{"compound": "NaCl-type LaSb", "system": "-2% equibiaxial strain in (001)", "expt.": "unstrained LaSb (Fm-3m): volume 34.17 Å³/atom (diffraction)", "method": "r²SCAN", "average volume per atom [Å³ per atom]": 34.1}
{"compound": "B2 RuTi", "method": "GGA-PBEsol", "compression modulus [GPa]": 234}
{"compound": "B3 AlP", "method": "GFN1-xTB (tight binding)", "average volume per atom [Å³ per atom]": 21.5}
{"compound": "cubic BaCl₂", "space_group": "Fm3̄m", "method": "GGA-PBEsol", "remark": "doubtful: the result may have an error that comes from the set-up or the analysis", "electron effective mass [m_0]": 0.69}